{"formula": "FePb2TaO6", "sg": "Fm-3m", "lab value": "FePb2TaO6 (alloy, R3m): ordered moment = 3.08 μB (for Fe, 10 K, neutron powder diffraction)", "xc": "revPBE", "remark": "not the ground state", "largest on-site spin moment [μ_B]": 4.009}
{"formula": "Nb2WVO8", "sg": "C2/m", "case": "(100) plane strained biaxially by +1.6%", "xc": "HSE", "remark": "not the ground state", "largest on-site spin moment [μ_B]": 1.633}
{"formula": "MnNiVO4", "sg": "Cmcm", "xc": "r²SCAN", "largest on-site spin moment [μ_B]": 4.490}
{"formula": "BiCoO2S", "sg": "Pmm2", "case": "at 3 GPa", "xc": "optB88-vdW", "largest on-site spin moment [μ_B]": 1.625}